- Ti5Ga2N3 (space group R-3m), neutral Ti vacancy (site 2 of 3), 40-atom cell, from the pure elements: r2SCAN+SOC (remark: doubtful: it includes the strain energy of another functional's geometry) E_f 3.33 eV
- ordered LaNiGe0.5Si0.5 (space group P4mm, #99), copper-for-silicon substitution (Cu_Si), 1 in every 4 substituted: PET-MAD-S 1.6 (machine-learned potential) ΔE_sub 1.65 eV
- Sc5ZrAu4 (space group P4/mmm, #123), (110) surface plane, 4.7 Å slab: HISS E_vac − EF 3.61 eV
- SrCoSeO6 (space group P312), neutral Co interstitial, 27-atom cell: DFT (r2SCAN) density of states N(E) averaged over approximately EF ± 0.4 eV 0.000 states/eV per atom, net magnetic moment of the simulation cell (spin only) 0.000 μB, max. atomic spin moment ms 0.000 μB
- Ca2Cr3O8 (space group C2/m, #12), neutral vacant calcium site (Va_Ca), 26-atom simulation cell: DFT (r2SCAN) (remark: doubtful: the average over energy may be far from the value at the Fermi level itself, and can even change the other way) density of states N(E) averaged over approximately EF ± 0.4 eV 0.277 states/eV per atom
- Al5P3AsSb (space group R3m), (11-20) surface, 6.0 Å film: DFT (r2SCAN) computed energy band gap 0.34 eV
- BaPtGa (space group P213), (001) surface, 13.6 Å film: hybrid DFT (HSE06) E_vac − EF 2.88 eV
- PtAl4Ge, (101)-oriented slab, slab thickness of about 14 Å, indexed in the ordered cell, Al atoms nearest the surface replaced with Tl: hybrid DFT (HSE06) computed energy band gap 0.00 eV
- YNb2O6 (space group C2/m, #12): DFT (r2SCAN) ΔHf -3.13 eV/atom
- Nb6CN2 (space group P-31m, #162), (10-10) surface plane, 4.6 Å slab: vdW-DF3-opt2 density of states N(E) averaged over approximately EF ± 0.2 eV 0.740 states/eV per atom
- V6AuSi (space group Pm-3, #200), neutral antisite gold on the vanadium sublattice (Au_V), 32-atom simulation cell: DFT (PBEsol) density of states N(E) averaged over approximately EF ± 0.4 eV 1.158 states/eV per atom, net magnetic moment of the simulation cell (spin only) 0.000 μB, max. atomic spin moment ms 0.000 μB
- MgLa2Y (space group P4mm, #99), (110) surface plane, 7.8 Å slab: DFT (r2SCAN) γ_surf 0.83 J/m²
- β-AgAlO2, (100) surface plane, 10.7 Å slab: r2SCAN+D3(BJ)-ATM γ_surf 1.43 J/m²
- Nb3WV2C6 (space group Pm, #6), neutral vacant niobium site (Va_Nb) (site 2 of 3), 24-atom simulation cell: DFT (r2SCAN) density of states N(E) averaged over approximately EF ± 0.4 eV 0.370 states/eV per atom
- GdCu (space group Pm-3m, #221), (110) surface plane, 9.7 Å slab: PBEsol+SOC magnetic moment per atom 3.58 μB/atom
- MgMnHfSe4 (space group Imma, #74): DFT (r2SCAN) lattice constant a 7.789 Å, lattice constant b 7.834 Å, lattice constant c 11.28 Å
- Y5Cu4Ga (space group P4/mmm), (110) surface, 4.9 Å film: hybrid DFT (HSE06) (remark: doubtful) density of states N(E) averaged over approximately EF ± 0.2 eV 0.808 states/eV per atom
- Rh2Pt (space group Pnma): DFT (PBEsol) K0 294 GPa; vs expt.: Rh0.66Pt0.33 (fcc solid solution, Fm-3m): bulk modulus = 259 GPa (300 K, synchrotron XRD in diamond anvil cell)
- Ga2AlB5N8 (space group Pm), neutral B vacancy (site 2 of 5), 32-atom cell: DFT (r2SCAN) average outward displacement of the defect's nearest neighbors 0.250 Å, maximum host-atom displacement 0.353 Å
- Ti3Ga2N (space group P4_132, #213): DFT (PBEsol) (remark: without LO-TO splitting) maximum zone-center phonon frequency (no LO-TO splitting) 563 cm⁻¹
- TaVGe (space group Pnma, #62), (010) surface plane, 3.4 Å slab: r2SCAN+D3(BJ)-ATM density of states N(E) averaged over approximately EF ± 0.2 eV 0.808 states/eV per atom
- In6PSb5 (space group C2/m): DFT (PBEsol) ΔHf 0.01 eV/atom
- BaMgCuAs2 (space group I-4m2), (100) surface, 8.4 Å film: DFT (r2SCAN) E_vac − EF 3.28 eV
- BaPbSrCaTe4 (space group P2/m, #10): MACE-MPA-0 (machine-learned potential) V/N 37.7 A^3/atom